First-principles data

DFT-PBEsol run on ordered Cd0.25Hg0.25Zn0.5S (P3m1), antimony-on-zinc substitution (Sb_Zn) (site 2 of 2), 1/8 substitution finished: substitution energy = 2.99 eV
DFT-PBE run on příbramite (CuSbSe2) (Pnma) finished: computed band gap = 0.55 eV [experiment: band gap 1.04 eV (powder, diffuse reflectance)]
DFT-PBEsol run on MoB2 (P6_3/mmc) finished: lowest optical-branch frequency at the BZ center (negative for an imaginary mode) = 203.2 cm^-1
DFT (r2SCAN) run on GeSb2Te4, neutral vacancy on the antimony sublattice (V_Sb) (site 1 of 2) in a sheet, simulation box of 28 atoms finished: computed largest eigenvalue gap in the neighborhood of the Fermi level = 0.698 eV, computed HOMO-LUMO energy gap ΔEHL = 0.000 eV
DFT-PBEsol run on Al2GaBNP3 (Amm2) (remark: doubtful) finished: ΘD (elastic) = 617.0 K
PBE+D3(BJ) run on ordered Ga1.5Al0.5NP (P3m1), carbon-on-nitrogen substitution (C_N) (next to 3 Al and 1 Ga), 1/8 substitution (remark: doubtful: it includes the strain energy of another functional's geometry) finished: substitution energy = 1.74 eV
hybrid DFT (HSE06) run on ordered Al0.5In0.5GaS3 (R3) finished: computed band gap = 2.16 eV
DFT-PBE run on Pt6STe5 (Cm), (010) surface, 5.8 Å film finished: mean density of states in a window of roughly ±0.2 eV centred on EF = 0.482 states/eV per atom